Cu1 In1 P4 Sn2 (space group I4̄, #82), neutral tin monovacancy (site 1 of 2), 32-site supercell | PBEsol | M_tot per cell 0.010 Bohr magnetons | max. atomic spin moment ms 0.000 Bohr magnetons
ScInN2 (space group Pmmn), neutral N vacancy (next to 4 In and 2 Sc), 32-atom cell, from the pure elements | PBE | ΔEf 2.03 eV
zinc-blende GaN (space group F-43m) | GFN1-xTB (tight binding) | compression modulus 98 GPa; vs observed: GaN (hexagonal, P63mc): bulk modulus 188 GPa
Sb3 Sc1 Se2 Te4 (space group Pm, #6), nanosheet, 1 monolayer | PBE+D3(BJ) | cleavage energy Ecl 0.44 J/m2
Mg1 O5 Zn4 (space group Cm, #8), neutral zinc monovacancy (site 3 of 4), 30-atom simulation cell, with respect to the elemental phases | PBEsol | ΔEf 5.72 eV
ThCd2 (space group P6/mmm), (11-20) surface, 10.0 Å film | PET-MAD-S 1.6 (machine-learned potential) | E_surf 1.14 J/m2
AlH3 (space group R-3c), (11-20) surface, 11.0 Å film | PBEsol | slab thickness between the outermost nuclei 10.88 Å | smallest interatomic separation 1.603 Å
magnesium metasilicate (space group Ibam, #72) | SevenNet-0 (machine-learned potential) | θD^el 518.9 K; vs observed: MgSiO3 (Pbca): Debye temperature 732 K (single crystal, from elastic constants, mean sound speed from measured single-crystal elastic constants)
anti-CdI2-type tantalum hemicarbide | PBEsol | average DOS within approximately ±0.2 eV of the Fermi level 0.239 states/eV per atom | mean Fermi speed 4.154 10⁵ m/s
Ge2 Pd1 Pt1 (010) surface (space group Pmc2₁, #26), film 18.5 angstroms in thickness | PET-OMAD-S (machine-learned potential) | E_surf 1.73 J/m2
In1 N4 Sc3 (110) surface (space group P4/mmm, #123), film 9.1 angstroms in thickness | PBE | ionization potential 3.93 eV
Mo1 P3 Ta1 W1 (space group P3m1, #156), neutral tungsten monovacancy, 24-site supercell | PBE | average DOS within approximately ±0.4 eV of the Fermi level 0.390 states/eV per atom